DFT results

InGa3N4 in P-4m2, +1.2% biaxial strain in the (001) plane / GFN1-xTB (tight binding) (remark: without LO-TO splitting) / top optical phonon: 481 cm⁻¹
Al5PAs2Sb2 in R3m / PET-OMat-S (machine-learned potential) (remark: without LO-TO splitting) / top optical phonon: 419 cm⁻¹
rhombohedral ZnHgSTe in R3m, P = 2 GPa / PBE (remark: without LO-TO splitting) / top optical phonon: 291 cm⁻¹
Y3C2Br in P-3m1, +1.5% biaxial strain in the (0001) plane / optB88-vdW (remark: without LO-TO splitting) / top optical phonon: 517 cm⁻¹
CrNiSe2 in P-3m1 / PBEsol (remark: without LO-TO splitting) / top optical phonon: 217 cm⁻¹
tetragonal ZnAgPt2 in P4/mmm / PET-OMAD-S (machine-learned potential) (remark: without LO-TO splitting) / top optical phonon: 219 cm⁻¹
rhombohedral CuLiCl2 in R-3m / PBE (remark: without LO-TO splitting) / top optical phonon: 258 cm⁻¹
cubic IrIn in Pm-3m / PBEsol (remark: without LO-TO splitting) / top optical phonon: 163 cm⁻¹
rhombohedral SnMg2SiO6 in R3, keeping the Mg2GeSiO6 lattice / MACE-MPA-0 (machine-learned potential) (remark: without LO-TO splitting) / top optical phonon: 744 cm⁻¹
trigonal YGa7P8 in P3m1 / MACE-MPA-0 (machine-learned potential) (remark: without LO-TO splitting) / top optical phonon: 361 cm⁻¹
tetragonal SnCs2ClI5 in I4mm, P = 2 GPa / PBE (remark: doubtful: the k-mesh, or the interpolation on it, may be too coarse; without LO-TO splitting) / top optical phonon: 248 cm⁻¹
tetragonal Ga3Ta in I4/mmm / PBE (remark: without LO-TO splitting) / top optical phonon: 229 cm⁻¹
spinel zinc aluminum sulfide / r²SCAN (remark: without LO-TO splitting) / top optical phonon: 442 cm⁻¹
orthorhombic WTa in Cmmm, uniaxially strained by -1.5% along [010] / EAM (force field) (remark: without LO-TO splitting) / top optical phonon: 197 cm⁻¹
hexagonal MnLa4OS6 in P63mc / PET-OMat-S (machine-learned potential) (remark: not the ground state; without LO-TO splitting) / top optical phonon: 358 cm⁻¹
tetragonal TiScLa2O6 in P4/mmm / PET-OMat-S (machine-learned potential) (remark: without LO-TO splitting) / top optical phonon: 707 cm⁻¹
B1 calcium monosulfide, uniaxially strained by -1% along [001] / PBE (remark: without LO-TO splitting) / top optical phonon: 233 cm⁻¹ [measured: unstrained CaS (Fm-3m): highest zone-centre phonon = 229 cm⁻¹ (single crystal, infrared reflection)]
orthorhombic MoW in Cmmm, -4.5% biaxial strain parallel to (001) / PBE (remark: without LO-TO splitting) / top optical phonon: 238 cm⁻¹
orthorhombic CoRuNb in Imma / PET-OMat-S (machine-learned potential) (remark: without LO-TO splitting) / top optical phonon: 323 cm⁻¹
wurtzite MgTe in P63mc, +2.4% uniaxial strain along [0001] / PBE (remark: without LO-TO splitting) / top optical phonon: 251 cm⁻¹
NdS in Fm-3m, +2.4% uniaxial strain along [001] / PBE (remark: without LO-TO splitting) / top optical phonon: 242 cm⁻¹
B11 AgZr, -1.5% biaxial strain parallel to (100) / r²SCAN (remark: without LO-TO splitting) / top optical phonon: 215 cm⁻¹
hexagonal rhenium(VI) oxide in P6322, +1.5% biaxial strain parallel to (0001) / PBEsol (remark: without LO-TO splitting) / top optical phonon: 898 cm⁻¹
ZrSiO4 in F-43m, -1.5% biaxial strain in the (110) plane / LDA (remark: without LO-TO splitting) / top optical phonon: 1076 cm⁻¹ [measured: unstrained ZrSiO4 (zircon, tetragonal, I41/amd): highest zone-centre phonon = 1008 cm⁻¹ (Raman spectroscopy)]